First-principles data

| formula | space group | system | theory | result | experimental value |
|---|---|---|---|---|---|
| Ge3SiO8 | Pmm2 | - | MACE-MPA-0 (machine-learned potential) | formation energy per atom -2.02 eV per atom | - |
| Al2SeS | Pmn21 | - | GW (G0W0 from PBEsol) | calculated direct band gap 2.741 eV | - |
| tetragonal BaO2 | I4/mmm | -1% biaxial strain in the (110) plane | vdW-DF-cx | volume per atom 16.2 A^3/atom | unstrained BaO2 (I4/mmm): volume 16.33 Å³/atom (diffraction) |
| SrSnS3 | R3m | at 1.5 GPa | HSE06@PBE | calculated direct band gap 1.126 eV | - |
| Mg2CdZn3O6 | Cm | - | PBEsol | calculated electronic band gap 1.13 eV | - |
| Ga2PAs | P3m1 | P3m1 order with 33% unlike pairs | PET-MAD-S 1.6 (machine-learned potential) | formation energy per atom -0.47 eV per atom | - |
| YBi2 | Cmce | - | PW91 | volume per atom 31.0 A^3/atom | - |
| Ge3HfO8 | Immm | -0.75% uniaxial strain along [010] | PBEsol | average electron effective mass 0.27 m_0 | - |